Ge2SSe, sheet
functional: DFT (LDA)
calculated min. direct gap: 1.049 eV

B2AsSb (P-4m2)
functional: PBE0
calculated min. direct gap: 2.185 eV

fluorite CdF<sub>2</sub> (Fm-3m)
functional: HSE06@PBE
calculated min. direct gap: 5.486 eV
experiment: smallest direct gap 8.4 eV

δ-GaSe (P6<sub>3</sub>mc)
functional: HSE06@PBE
calculated min. direct gap: 1.515 eV
experiment: GaSe (P63mc): band gap 3.5 eV (film, 1 layer, 77 K, scanning tunnelling spectroscopy)

GaSc<sub>3</sub>AlN<sub>5</sub> (Cm)
functional: HSEsol
calculated min. direct gap: 2.548 eV

10H-SiC (P3m1), +1% uniaxial deformation along [1-100]
functional: DFT-PBE
calculated min. direct gap: 3.078 eV
experiment: unstrained SiC (cubic, F-43m): smallest direct gap 6.0 eV (300 K)

Ga8Se7S (Cm), +2.25% shear strain between [100] and [010]
functional: HSE06@PBE
calculated min. direct gap: 1.563 eV

BiInSe3, sheet
functional: DFT (LDA)
calculated min. direct gap: 1.558 eV

Cu<sub>2</sub>S (Pn-3m)
functional: DFT-PBEsol
calculated min. direct gap: 1.374 eV
experiment: Cu2S (monoclinic low chalcocite, P21/c): smallest direct gap 1.47 eV (nanostructure, film, UV-visible reflectance)

Sr<sub>3</sub>Ti<sub>2</sub>SnO<sub>9</sub> (P-3m1)
functional: HSEsol
calculated min. direct gap: 4.099 eV

CdHgSSe (P3m1)
functional: DFT-HSE06
calculated min. direct gap: 0.731 eV

cubic CaTiO3 (Pm-3m), at 16 GPa
functional: DFT-PBEsol
calculated min. direct gap: 2.362 eV
experiment: CaTiO3 (orthorhombic perovskite, Pnma) at ambient pressure: smallest direct gap 3.5 eV (Gamma-Gamma, approximate)